Formula, Space group, Functional, Remark, Calculated band gap [eV], experimental value
Sc2O3, Pna21, HSE06, -, 6.03, Sc2O3 (Ia-3): band gap 6.0 eV (approximate)
Zn₈Be₈Ge₁₆PN₃₁, P1, B3LYP, -, 3.38, -
CsCa₈Ga₉Ta₂Si₆TeO₄₂, P1, r²SCANh, -, 4.48, -
Ba3PtO4, Pmm2, HSE06, -, 1.58, -
La₃ThO₆I, Cmcm, r2SCAN, -, 3.36, -
Li₄Ca₃Si₂N₆, C2/m, HSE06, -, 3.79, -
(CH₄)₈(CS₂), C2, r²SCAN+rVV10, -, 3.82, -
BiSb₂I₉Br₆Cl₁₈, P1̄, rev-vdW-DF2, -, 0.00, -
Ba₂Sc₁₂Pd₁₀CuSb₁₂S₂, P4̄m2, r2SCAN, -, 0.00, -
calcium fluosilicate, P1̄, r2SCAN, -, 8.50, -
La₅Al₃Ti₃O₁₈, C2/m, HSE06, -, 4.69, -
CaMg₄Te₅, R3̄m, HSE06, -, 1.39, -
Mg₄SnAs₄, Cmcm, r²SCAN+rVV10, -, 0.69, -
PbSnTe₂, P4/mmm, r²SCAN+rVV10, without spin-orbit coupling, 0.13, -
Lu₈Si₄O₁₉(O₂), P1, DD-r²SCANH with spin-orbit coupling, -, 7.61, -
BeInAl₂AsSe₄, P1, r2SCAN, -, 2.45, -
germanium monoarsenide, R3m, r2SCAN, -, 0.00, "GeAs (monoclinic layered, C2/m): band gap 0.8 eV (single crystal, 77 K, scanning tunnelling spectroscopy)"
Li₃AlO₃, C222₁, GW (G₀W₀@r²SCAN), -, 8.31, -
Cd₈SnSi₃O₁₆, C222, HSE06, -, 2.75, -
alpha-Cu3V2O8, P-1, r²SCAN+U, -, 1.83, "band gap 2.18 eV (powder, diffuse reflectance)"
MgCd₇Zn₂₄Te₃₁S, R3m, HSEsol, -, 1.95, -
CsTi₃O₆, Immm, r²SCAN+rVV10, -, 0.00, -
Cs3Ga13As10, R-3, HSE06, -, 0.81, -
Na₃NiHfV₃O₁₂, Ia3̄, HSE06, -, 4.30, -
Si₄₁C₃₉, Cm, r2SCAN, -, 2.33, -
Rb₂ZnTe₂, P4₂/mcm, r²SCAN+rVV10, -, 2.24, -
Tl₂LaCl₅, Pnma, DD-r²SCANH with spin-orbit coupling, -, 5.00, -
TiTa₂N₅, Cmcm, r2SCAN, -, 0.00, -
Ti9Mo6N14, P63/mcm, HSE06, -, 0.00, -
Na₇EuBe₈SiO₄(AsO₄)₇, I4̄, r2SCAN, -, 0.29, -
LiBeSnPN₄, Pc, HSE06, -, 4.16, -
2H-CuCoO₂, -, HSE06, -, 2.45, -